* SrCoO₆I (#149): hybrid DFT (HSE06) (remark: without LO-TO splitting) ω_max(Γ) 738 cm⁻¹
* Cs2KRuH6 (Fm-3m): DFT (PBEsol) (remark: without LO-TO splitting) ω_max(Γ) 1786 cm⁻¹
* ZrRhAg₂ (#139): hybrid DFT (HSE06) (remark: without LO-TO splitting) ω_max(Γ) 204 cm⁻¹
* Sr₂CrO₂Cl₂ (#139), on the lattice of Sr2CoO2Cl2: SevenNet-l3i5 (machine-learned potential) (remark: without LO-TO splitting) ω_max(Γ) 623 cm⁻¹
* CdSiN₂ (#166): PET-OMat-S (machine-learned potential) (remark: without LO-TO splitting) ω_max(Γ) 1197 cm⁻¹
* K2NaZnF6 (I4/m): hybrid DFT (HSE06) (remark: without LO-TO splitting) ω_max(Γ) 487 cm⁻¹
* CClN (#59), at 6 GPa: DFT (LDA) (remark: without LO-TO splitting) ω_max(Γ) 2256 cm⁻¹ [observed: CClN (Pmmn) at ambient pressure: highest zone-centre phonon = 2210 cm⁻¹ (polycrystal, 78 K, Raman)]
* FePtNi₁₀ (#12): DFT (PBEsol) (remark: without LO-TO splitting) ω_max(Γ) 299 cm⁻¹
* Ca₂NH (#164): HISS+SOC (remark: without LO-TO splitting) ω_max(Γ) 804 cm⁻¹
* InAg (#194): DFT (r2SCAN) (remark: without LO-TO splitting) ω_max(Γ) 171 cm⁻¹
* RbLiHgF6 (P312), on the lattice of KLiHgF6: DFT (PBEsol) (remark: without LO-TO splitting) ω_max(Γ) 461 cm⁻¹
* La₂Al₂TeSe₃ (#6), on the lattice of La2Ga2TeSe3: DFT (r2SCAN) (remark: without LO-TO splitting) ω_max(Γ) 320 cm⁻¹
* NbOClBr₂ (#5), -2.4% uniaxial strain along [100], other dimensions held: rVV10 (remark: without LO-TO splitting) ω_max(Γ) 595 cm⁻¹
* AgInSn₂ (#123), +4.5% shear strain between [100] and [001]: PET-OMat-S (machine-learned potential) (remark: without LO-TO splitting) ω_max(Γ) 114 cm⁻¹
* SrGeTe2 (R-3m): PET-MAD-S 1.6 (machine-learned potential) (remark: without LO-TO splitting) ω_max(Γ) 156 cm⁻¹
* B2 CoGa (Pm-3m), +2% uniaxial strain along [001], other dimensions held: DFT (r2SCAN) (remark: without LO-TO splitting) ω_max(Γ) 236 cm⁻¹